Computed values

Formula & Symmetry & System & Theory & Remark & Result & measured \\
\hline
SnSiO4 & Cmmm & +0.8% biaxial strain in the (001) plane & LDA & - & calculated electronic band gap 1.82 eV & - \\
SiO$_2$ & P6$_2$22 & +2% biaxial strain in the (11-20) plane, other dimensions held & PET-MAD-S 1.6 (machine-learned potential) & - & energy difference ΔE with respect to the unstrained lattice 10.32 meV/atom; mean in-plane normal stress in the tension-positive convention 5.871 GPa & - \\
ordered GaTe$_{0.5}$Se$_{0.25}$S$_{0.25}$ & P3m1 & - & LDA & - & calculated minimum direct band gap 0.403 eV & - \\
Sr2TiCrTe6 & P-3m1 & - & PBEsol & - & electronic DOS in a window of about ±0.2 eV centered on the Fermi energy 0.577 states/eV per atom; degree of spin polarisation around E$_F$ 10.92 %; maximum site-projected spin moment 2.647 μB & - \\
HfZrSe4 & - & sheet, +3% uniaxial strain along a shortest lattice vector & HSE06 & - & calculated electronic band gap 1.03 eV & - \\
NiCo$_2$FeB$_2$ & Cm & -2% biaxial strain in the (010) plane & PBEsol & - & a-axis length 6.790 Å; lattice parameter b 4.266 Å; cell parameter along the c axis 4.839 Å; volumetric mass density 8.441 g/cm^3; mean nearest-neighbour (NN) spacing 2.080 Å; shortest B nearest-neighbour distance 2.069 Å & - \\
PbGe$_4$ & I$\bar{4}$m2 & - & MACE-MPA-0 (machine-learned potential) & - & G$_H$ 21.22 GPa; Young's modulus (Voigt–Reuss–Hill average) 55.69 GPa; elastic constant C$_{11}$ 84.20 GPa; elastic constant C$_{12}$ 24.31 GPa; elastic constant C$_{13}$ 40.03 GPa; elastic constant C$_{33}$ 67.33 GPa & - \\
zinc-blende CdTe & F-43m & at 2 GPa & PBEsol & without LO-TO splitting & highest phonon wavenumber at q = 0 (without LO–TO splitting) 153 cm-1 & CdTe (F-43m) at ambient pressure: highest zone-centre phonon 141 cm⁻¹ (Raman scattering) \\